Computed values

Mg5TiAu6 (Immm) / r²SCAN / m(Ti): 0.33 μ_B
YMg14Zr (P-6m2) / r²SCAN / m(Y): 0.16 μ_B / m(Zr): 0.49 μ_B
CsZn2MnI8 (R-3) / r2SCAN+U+rVV10 / m(Mn): 4.56 μ_B
TaCoIrAl (F-43m) / r²SCAN / m(Ta): 0.09 μ_B / m(Co): 1.71 μ_B / m(Ir): 0.23 μ_B
Li2YNpCl8 (P2/m) / r2SCAN+rVV10 / m(Np): 3.65 μ_B
RhPd7Cu4 (P-1) / r²SCAN / m(Rh): 0.69 μ_B
Ba3UZr2O9 (P-3m1) / r2SCAN+U / m(U): 1.63 μ_B
In2CrCl4 (I4/mmm) / r2SCAN+U+rVV10 / m(Cr): 3.49 μ_B
Mn3CoPt12 (P4/mmm) / r²SCAN / m(Co): 2.37 μ_B
K2Na2AcO4 (C2/m) / r²SCAN / m(Ac): 0.06 μ_B
Sc8RhAu2 (C2/m) / r²SCAN / m(Rh): 0.04 μ_B
Tl5Os2Br12 (P-1) / r2SCAN+rVV10 / m(Os): 0.11 μ_B
Mn2Pd9Sb (P4/mmm) / r²SCAN / m(Mn): 4.18 μ_B
MnFeNiAl (F-43m) / r²SCAN / m(Mn): 3.10 μ_B / m(Al): -0.06 μ_B
KYb(CO3)2 (C2/c) / r²SCAN / m(Yb): 0.91 μ_B
FeNi3 (P63/mmc) / r²SCAN / m(Fe): 3.17 μ_B / m(Ni): 0.81 μ_B [experiment: FeNi3 (Pm-3m): ordered moment = 3 μB (for Fe, ordered alloy, approximate value, neutron scattering); FeNi3 (Cu3Au type, Pm-3m): ordered moment = 0.62 μB (for Ni, ordered state)]
Co6NiPt (C2/m) / r²SCAN / m(Ni): 0.73 μ_B / m(Pt): 0.35 μ_B
C2H8CoMoN2O4 (P2_1/c) / r2SCAN+rVV10 / m(Co): 2.53 μ_B
Fe2IrGa (P4/mmm) / r²SCAN / m(Fe): 2.98 μ_B / m(Ir): 0.41 μ_B / m(Ga): -0.09 μ_B
NiFePa2O8 (I-4) / r2SCAN+U / m(Ni): -1.98 μ_B / m(Fe): 3.85 μ_B
Cu3NiCr8S16 (R3m) / r²SCAN / m(Ni): -1.23 μ_B
Hg2TaV2S6 (P-1) / r2SCAN+rVV10 / m(Ta): 0.13 μ_B / m(V): 1.47 μ_B
Sr2YbIrO6 (P2_1/c) / r²SCAN / m(Yb): 0.85 μ_B / m(Ir): 0.89 μ_B
CoNi3Cu2 (P-3m1) / r²SCAN / m(Co): 2.06 μ_B / m(Ni): 0.70 μ_B
shandite-type Co3Sn2S2 / r²SCAN / m(Co): 0.44 μ_B [experiment: ordered moment = 0.3 μB (rhombohedral shandite, for Co, earlier transport measurements as cited)]
ZrMnCoSi2 (I-4m2) / r²SCAN / m(Zr): 0.06 μ_B / m(Mn): 3.10 μ_B / m(Co): 1.33 μ_B / m(Si): -0.05 μ_B
Cu5FeO8 (F-43m) / r2SCAN+U / m(Fe): -3.71 μ_B
V3Mn2Fe (P4/mmm) / r²SCAN / m(Mn): 2.84 μ_B / m(Fe): 2.60 μ_B
Na3CeI6 (C2) / r2SCAN+U / m(Ce): 1.03 μ_B
Y3UO7 (Cmcm) / r2SCAN+U / m(U): 0.87 μ_B
PaPu4O10 (I4/m) / r2SCAN+U / m(Pa): 0.06 μ_B
Zr2Ti4Zn3N3 (C2/c) / r²SCAN / m(Zr): 0.10 μ_B